{"compound": "WMoN2", "space_group": "P3m1", "system": "+1.5% uniaxial strain along [0001]", "method": "DFT-PBEsol", "remark": "without LO-TO splitting", "highest zone-center phonon frequency [cm-1]": 717}
{"compound": "stannic bromide", "space_group": "P2_1/c", "system": "at 2 GPa", "method": "rev-vdW-DF2", "hole mass (harmonic mean over directions) [m_e]": 0.865}
{"compound": "MnNiB2P2", "space_group": "Pm", "method": "PET-OMat-S (machine-learned potential)", "lowest optical phonon at the zone centre (negative if imaginary) [cm⁻¹]": 114.6}
{"compound": "SrPbTi2O6", "space_group": "P4/mmm", "method": "DFT (LDA)", "remark": "doubtful", "mean electron effective mass [m_e]": 0.60}
{"compound": "Nb3W3Zn4", "space_group": "Amm2", "method": "PET-OMAD-S (machine-learned potential)", "lowest optical phonon at the zone centre (negative if imaginary) [cm⁻¹]": 58.29}
{"compound": "Ta5Cr5N12", "space_group": "P321", "method": "MACE-MPA-0 (machine-learned potential)", "formation energy [eV/atom]": -0.8}
{"compound": "TaVO4", "space_group": "Pmn2_1", "system": "on the lattice of TaNbO4", "method": "DFT (r2SCAN)", "net magnetic moment [μB/atom]": 0.3}
{"compound": "SbRb3", "space_group": "Fm-3m", "system": "on the lattice of SbK3", "method": "GW (G₀W₀@PBE)", "theoretical band gap [eV]": 1.7, "measured": "unstrained SbRb3 (β, Fm-3m): band gap 1.0 eV"}
{"compound": "BaSrCdO3", "space_group": "Imm2", "system": "on the lattice of BaSrCuO3", "method": "DFT-PBEsol", "mean distance to the nearest neighbour [Å]": 2.166, "mean distance from the Cd site to its 4 nearest neighbours [Å]": 2.087}
{"compound": "InGaAlSb3", "space_group": "P3m1", "method": "PBE+D3", "volume [Å³/atom]": 31}
{"compound": "GaAlNP", "space_group": "Pmc2_1", "system": "+0.75% biaxial strain in the (001) plane", "method": "DFT-PBEsol", "lattice constant a [Å]": 3.532, "lattice constant b [Å]": 6.083, "lattice constant c [Å]": 5.665, "density [g/cm³]": 3.866, "mean distance to the nearest neighbour [Å]": 2.048, "shortest distance from Al to its first shell of neighbours [Å]": 1.903}
{"compound": "SbNbO4", "space_group": "Cmmm", "system": "at 12 GPa", "method": "DFT (LDA)", "volume [Å³/atom]": 12, "measured": "SbNbO4 (Pna21) at ambient pressure: volume 13.47 Å³/atom (diffraction)"}
{"compound": "Mg3PAs", "space_group": "Pmm2", "system": "-1.5% biaxial strain in the (010) plane", "method": "DFT-PBEsol", "theoretical band gap [eV]": 1.0}
{"compound": "Nb5C2N3", "space_group": "C2/m", "method": "PET-OMat-S (machine-learned potential)", "remark": "without LO-TO splitting", "highest zone-center phonon frequency [cm-1]": 648}
{"compound": "MgCdZn2O4", "space_group": "Amm2", "method": "DFT-PBE", "volume [Å³/atom]": 14}
{"compound": "trigonal elemental selenium", "space_group": "P3_121", "method": "MACE-MPA-0+D3(BJ) (machine-learned potential)", "remark": "without LO-TO splitting", "highest zone-center phonon frequency [cm-1]": 205, "measured": "highest zone-centre phonon 233 cm⁻¹ (trigonal, vibrational spectroscopy)"}
{"compound": "CaSrHf2O6", "space_group": "Pmm2", "method": "DFT-PBE", "remark": "without LO-TO splitting", "highest zone-center phonon frequency [cm-1]": 763}
{"compound": "YLu2AlN4", "space_group": "R3m", "method": "DFT-PBE", "volume [Å³/atom]": 13}
{"compound": "RbFeTe2", "space_group": "C2/c", "system": "+0.75% biaxial strain in the (100) plane", "method": "DFT-PBE", "longest distance from Rb to its first shell of neighbours [Å]": 3.958, "strain normal to the (100) plane [%]": -0.915}
{"compound": "VNCl", "space_group": "Cmmm", "system": "at 6 GPa", "method": "HSEsol", "largest spin moment on one atom [μB]": 1.109}
{"compound": "alpha-Si3N4", "space_group": "P31c", "system": "+1.8% shear strain between [0001] and [1-100]", "method": "GFN1-xTB (tight binding)", "mean electron effective mass [m_e]": 0.89, "measured": "Si3N4 (amorphous): electron mass 0.5 m_e (film, approximate value)"}
{"compound": "potassium iodide", "space_group": "Fm-3m", "system": "at 1.5 GPa", "method": "DFT-PBEsol", "volume [Å³/atom]": 39, "measured": "KI (Fm-3m) at ambient pressure: volume 43.78 Å³/atom (diffraction)"}
{"compound": "Ta2NbV3N6", "space_group": "P-6", "system": "+2% biaxial strain in the (0001) plane", "method": "MACE-MPA-0 (machine-learned potential)", "energy relative to the unstrained cell [meV/atom]": 12.26, "mean in-plane stress, positive in tension [GPa]": 8.956}
{"compound": "Mg7ZnO8", "space_group": "P2/m", "system": "+3% biaxial strain in the (010) plane", "method": "MACE-MPA-0+D3(BJ) (machine-learned potential)", "energy relative to the unstrained cell [meV/atom]": 18.30, "mean in-plane stress, positive in tension [GPa]": 9.969}